r²SCAN run on Pb2Zr3O8 [C2/m] finished: formation enthalpy = -2.94 eV per atom
GGA-PBEsol run on MgV3O8 [#12] finished: formation enthalpy = -2.48 eV per atom
r2SCAN+SOC run on Zr2PtSiGe [I4/m] finished: D(E) averaged from about 0.4 eV below to about 0.4 eV above E_F = 0.427 states/eV per atom
RPA@r2SCAN run on Sc2InP [R-3m] finished: formation enthalpy = -0.99 eV per atom
SevenNet-0 (machine-learned potential) run on RuFeNi4 [Pmmm] finished: bulk modulus = 224 GPa
HSE run on copper(II) metavanadate [#2] finished: average volume per atom = 13.1 Å³ per atom
PET-MAD-S 1.6 (machine-learned potential) run on InGaAs2 [#156], +2.4% biaxial strain in the (10-10) plane finished: average volume per atom = 26.5 Å³ per atom
AM05 run on Sc4RuAu2Ga [#166] (remark: doubtful: it includes the strain energy of another functional's geometry) finished: formation enthalpy = -0.68 eV per atom
MACE-MPA-0 (machine-learned potential) run on SrCd2YTe4 [P2/m] finished: minimum optical phonon frequency ω_min at the Γ point (imaginary modes negative) = 18.90 1/cm
rMS-RPBEl run on PtAuAs2 [#164] finished: formation enthalpy = -0.15 eV per atom
GGA-PBEsol run on In2AlGaSe4 [#1], -1.6% biaxial strain in the (010) plane finished: orientationally averaged effective hole mass (harmonic average) = 0.294 m0, ΔE vs. the undeformed cell = 2.454 meV per atom, average in-plane normal stress (+ tensile, − compressive) = -0.929 GPa
SOGGA11 run on Cd4Hg3S6Se [#160] (remark: doubtful: it includes the strain energy of another functional's geometry) finished: formation enthalpy = -0.38 eV per atom
N12 run on Ta2Ti2BiSb [#107] (remark: doubtful: it relaxed to a cell whose proportions differ from the given one's by over 8%) finished: D(E) averaged from about 0.2 eV below to about 0.2 eV above E_F = 0.662 states/eV per atom
AM05 run on Ag4Cu5Al3 [#156] (remark: doubtful: it includes the strain energy of another functional's geometry) finished: formation enthalpy = -0.06 eV per atom
GGA-PBEsol run on NbCo3 [#139], at 3 GPa finished: net magnetization = 0.45 Bohr magnetons per atom [lab value: NbCo3 (C15, Fd-3m) at ambient pressure: saturation moment per atom 0.128 μB]
PET-OMAD-S (machine-learned potential) run on InGaPAs [Pmm2] finished: formation enthalpy = -0.25 eV per atom
r²SCAN run on TaCo3 [#194] finished: formation enthalpy = -0.07 eV per atom
GGA-PBEsol run on CuInSi2O6 [#146] (remark: doubtful: the gap is so narrow that the bands may be inverted) finished: orientationally averaged effective hole mass (harmonic average) = 3.709 m0
r²SCAN run on Ru3RhCo3 [R3m] finished: net magnetization = 0.98 Bohr magnetons per atom
GGA-PBEsol run on RbNdS2 [R-3m] finished: average volume per atom = 28.0 Å³ per atom [lab value: volume 29.06 Å³/atom (293 K, diffraction)]
GGA-PBEsol run on WCu3 [#225], -1.2% biaxial strain in the (001) plane finished: Fermi-surface average of v_F = 3.425 10⁵ m/s, ΔE vs. the undeformed cell = 0.378 meV per atom, average in-plane normal stress (+ tensile, − compressive) = -0.263 GPa
vdW-DF-cx run on Cu2PbSnSeTe3 [#40] (remark: doubtful: it includes the strain energy of another functional's geometry) finished: formation enthalpy = -0.03 eV per atom
HSE run on Li3TaS3Te [#160] finished: theoretical bandgap energy = 3.51 eV
SevenNet-0 (machine-learned potential) run on Ti2Ta3V3 [Immm] finished: G_VRH = 30.83 GPa, Hill Young's modulus E_H = 87.56 GPa, ν_H = 0.420, longitudinal wave velocity of the polycrystalline aggregate = 4.684 km s⁻¹, transverse elastic wave velocity in the polycrystal = 1.739 km s⁻¹, θ_D^el = 232.7 K